Simulation summary

Formula & Space group & Case & Theory & Remark & Result & experiment \\
\hline
Ba-Li-Bi compound BaLiBi & P6$_3$/mmc, No. 194 & under +1.8% shear between [0001] and [1$\bar{1}$00] & GLLB-SC & - & hole effective mass (harmonic mean over directions) 0.201 m_e & - \\
Cd4SSe2Te & P-4m2 & +1% uniaxial strain along [001] & PBEsol & - & cell volume per atom 28.8 Å^3/atom & - \\
LiZn$_2$GaO$_4$ (lithium zinc gallium oxide) & I$\bar{4}$2m, No. 121 & - & PBEsol & - & electron effective mass m* 0.27 m_e & - \\
NiMnSe$_2$O$_8$ & P$\bar{3}$m1, No. 164 & - & PBEsol+U & not the ground state; doubtful & hole effective mass (harmonic mean over directions) 1.713 m_e & - \\
La-Au-Li compound LaAu$_2$Li$_2$ & I4/mmm, No. 139 & +1.6% biaxial strain parallel to (001), zero out-of-plane strain & WC & - & electronic density of states near the Fermi level (within about 0.2 eV) 0.497 states/eV per atom & - \\
W3VS2Se4Te2 & P3m1 & - & HSEsol & - & net magnetization 0.09 μB/atom & - \\
V-Co compound V$_2$Co$_3$ & Cmcm, No. 63 & - & HSE06 & - & cell volume per atom 11.1 Å^3/atom & - \\
Fe3Co4Si2 & P-3m1 & - & PBEsol & - & net magnetization 1.33 μB/atom & - \\
LaNi2Ge & Cmcm & +0.8% biaxial strain in the (001) plane & r²SCAN & - & calculated energy gap 0.00 eV & - \\
Fe-Pt-Ni compound Fe$_5$Pt$_4$Ni & P4/mmm, No. 123 & under uniaxial strain of +1.5% in the [001] direction, other dimensions fixed & HSE06 & - & electronic density of states near the Fermi level (within about 0.2 eV) 0.360 states/eV per atom; spin polarisation of the electronic states near the Fermi level -41.01 %; highest spin moment of any atom 3.535 μ_B; uniaxial stress (+ tensile, − compressive) 4.155 GPa & - \\
FeBr$_3$ (iron bromide) & R$\bar{3}$, No. 148 & - & r²SCAN+rVV10 & - & highest spin moment of any atom 3.949 μ_B & ordered moment 4.9 μB (single crystal, for Fe, 4.8 K, single-crystal neutron diffraction) \\
Mo-Re compound Mo$_3$Re$_5$ & P4/mmm, No. 123 & - & PET-OMat-S (machine-learned potential) & - & cell volume per atom 15.4 Å^3/atom & - \\
Lu-Fe-Cd compound Lu$_4$FeCd$_3$ & P4/mmm, No. 123 & - & r²SCAN+rVV10 & - & E$_{form}$ -0.20 eV per atom & - \\
ordered Ba$_{0.5}$Sr$_{0.5}$ZrO$_3$ & Imm2, No. 44 & [100] axis strained uniaxially by +2% & r²SCAN & - & electron effective mass m* 0.70 m_e & - \\
Li-Nb-Co-Al compound LiNbCoAl & F$\bar{4}$3m, No. 216 & under uniaxial strain of -2.4% in the [110] direction, other dimensions fixed & PBEsol & - & threshold energy for strong absorption (10 per micrometer) 1.236 eV; reflectance R at λ = 589 nm 67.24 %; real part of the complex refractive index at 589 nm 5.651; extinction coefficient at 589 nm 4.977; real part of the complex refractive index at 193 nm 1.905; extinction coefficient at 193 nm 2.438 & - \\
Bi$_2$GdO$_4$Cl & P4/mmm, No. 123 & -3% (001) biaxial strain & HSE06 & - & lowest optical phonon frequency at Γ (imaginary shown as negative) 61.53 cm⁻¹ & - \\
C$_8$H$_6$F$_3$NO & P$\bar{1}$, No. 2 & under an applied pressure of 4.5 GPa & PET-OMat-S+D3(BJ) (machine-learned potential) & without LO-TO splitting & highest optical phonon frequency at Γ 3329 cm⁻¹ & - \\
Bi$_3$S$_3$Se$_2$ & I4/mmm, No. 139 & - & r²SCAN+D3(BJ) & - & calculated energy gap 0.00 eV & - \\
HfGeO$_4$ & I$\bar{4}$m2, No. 119 & - & AM05 & - & elastic tensor component C$_{13}$ 141.7 GPa; elastic tensor component C$_{33}$ 263.9 GPa; elastic tensor component C$_{44}$ 46.30 GPa; ν$_{VRH}$ 0.353; v$_L$ (polycrystal) 6.203 km/s; transverse wave speed c$_T$ in a polycrystalline solid 2.955 km/s & - \\
BiLa$_2$AsO$_4$Te$_2$ & Amm2, No. 38 & - & PBEsol & - & ρ 7.415 g/cm3; avg. NN distance r$_{NN}$ 2.393 Å; lattice parameter along the a axis 5.596 Å; unit-cell parameter b 5.597 Å; unit-cell parameter c 12.60 Å; average distance from the As site to its 4 nearest neighbors 2.013 Å & - \\
Cd$_3$CaO$_4$ (cadmium calcium oxide) & Cmmm, No. 65 & - & r²SCAN & - & θ$_D$ from the mean sound velocity 407.2 K & - \\
Fe-Co-Ga compound FeCoGa & P6$_3$/mmc, No. 194 & - & EV93 & - & net magnetization 1.12 μB/atom & - \\
Au2AgPd2Zn2 & C2/m & - & r²SCAN & - & θ$_D$ from the mean sound velocity 197.4 K & - \\
Ni$_5$MgAs (nickel magnesium arsenide) & P4/mmm, No. 123 & - & LDA & - & electronic density of states near the Fermi level (within about 0.2 eV) 0.905 states/eV per atom & - \\
PbCd$_2$Te$_3$ (lead cadmium telluride) & P3m1, No. 156 & - & PBEsol & - & cell volume per atom 37.7 Å^3/atom & - \\
PF$_4$ & P1, No. 1 & lattice fixed to that of AsF$_4$ & HSE06+BSE & - & exciton binding energy (lowest direct state) 3.196 eV; excitation energy of the lowest-lying bright excitonic state 5.003 eV; refractive index at λ = 589 nm from the Bethe–Salpeter equation 1.500 & - \\
Hf5Se9Te & P3m1 & -2% biaxial strain in the (0001) plane & r²SCAN+D3(BJ) & - & lattice strain Δd/d$_0$ of the (0001) planes 0.881 % & - \\
C$_4$Te$_6$ & P2$_1$/c, No. 14 & - & mBEEF & - & threshold energy for strong absorption (10 per micrometer) 1.216 eV; reflectance R at λ = 589 nm 31.56 %; real part of the complex refractive index at 589 nm 2.860; extinction coefficient at 589 nm 1.348; real part of the complex refractive index at 193 nm 1.925; extinction coefficient at 193 nm 1.453 & - \\
Ga$_2$Te$_3$ (gallium telluride) & Imm2, No. 44 & - & HSE06 & - & cell volume per atom 32.0 Å^3/atom & - \\
La2NiCu & Amm2 & +6.75% shear strain between [100] and [001] & WC & - & electronic density of states near the Fermi level (within about 0.2 eV) 0.926 states/eV per atom; Fermi-surface average of v$_F$ 2.798 10⁵ m/s; E(ε) − E(0) 4.591 meV per atom; stress in shear 1.174 GPa & - \\
ordered In$_{0.2}$Al$_{0.8}$As$_{0.8}$Sb$_{0.2}$ & I$\bar{4}$m2, No. 119 & +2.4% biaxial strain parallel to (001), zero out-of-plane strain & GFN1-xTB (tight binding) & - & E(ε) − E(0) 11.17 meV per atom; half-trace of the in-plane stress tensor (compression negative) 3.027 GPa & - \\
Y-Co-Hg compound Y$_5$CoHg$_4$ & P4/mmm, No. 123 & under an applied pressure of 0.5 GPa & r²SCAN & - & cell volume per atom 24.1 Å^3/atom & - \\